Computed values

crystal; space group; case; experiment; theory; remark; result
SrPbNb2O8; C2/m, No. 12; -; -; SevenNet-0 (machine-learned potential); -; mean atomic volume 18.0 Å³ per atom
VB2F8; C2/m; -; -; HSE06+D3(BJ); -; minimum optical phonon frequency ω_min at the Γ point (imaginary modes negative) 69.26 1/cm
Zn2GeTe4; I-42m, No. 121; uniaxial [100] strain of +1.5%; -; WC; -; "ΔE vs. the undeformed cell 0.626 meV/atom; stress along the uniaxial loading direction (positive for tension) 0.492 GPa"
Ba2ReH7; Cm, No. 8; -; -; HSE06; -; minimum optical phonon frequency ω_min at the Γ point (imaginary modes negative) 32.29 1/cm
SrCaMgSe3; C2/c, No. 15; -; -; CAM-B3LYP; -; minimum optical phonon frequency ω_min at the Γ point (imaginary modes negative) -105.5 1/cm
Ba2LaTaO6; R-3, No. 148; uniaxial [1-100] strain of +1.6%; -; r²SCAN; without LO-TO splitting; highest-frequency Γ mode without LO–TO splitting 779 1/cm
Sc2HfZnN; P4/mmm, No. 123; -; -; HSE06; -; theoretical VBM–CBM gap 0.00 eV
CsInW2O8; P-3m1, No. 164; -; -; SG4; -; "mean high-frequency relative permittivity 2.780; polarization-averaged long-wavelength refractive index 1.667; extraordinary minus ordinary refractive index -0.042"
Li2Pb2Se3; C2/m; -; -; HSE06; -; theoretical direct band gap 1.726 eV
Ti2Rh3Au; P2/m; -; -; r²SCAN; doubtful: the cell and its end members may not have kept one structure; mixing enthalpy with respect to Cmmm TiRh2 and Cmmm TiAu2 -13.49 meV/atom
Ga2O3 (gallium sesquioxide); Pbcn, No. 60; uniaxial [001] strain of -1%; unstrained Ga2O3 (beta, monoclinic, C2/m): highest zone-centre phonon = 767.3 cm⁻¹ (293 K, polarized micro-Raman); MACE-MPA-0 (machine-learned potential); without LO-TO splitting; highest-frequency Γ mode without LO–TO splitting 692 1/cm
SrNiGaGe2; I4mm, No. 107; -; -; r²SCAN; -; ΔEf -0.48 eV per atom
zircon-type yttrium vanadate; -; uniaxial [001] strain of +1.5%; unstrained YVO4 (zircon, I41/amd): band gap = 3.8 eV (single crystal, optical absorption and reflectance); r²SCAN; -; theoretical direct band gap 3.255 eV
Sn2ZnO2Cl2; C2/m, No. 12; -; -; LDA; -; hole effective mass mh* harmonically averaged over directions 0.831 m_e
TiZr2N; Immm, No. 71; at the lattice parameters of HfZr2N; -; rev-vdW-DF2; -; "DOS within ~0.2 eV of EF 0.701 states/eV per atom; mean Fermi velocity ⟨vF⟩ 2.962 10⁵ m/s"
Y4SeS5; Cm, No. 8; -; -; LDA; doubtful: it includes the strain energy of another functional's geometry; mixing enthalpy with respect to C2/m Y2Se3 and C2/m Y2S3 -1.735 meV/atom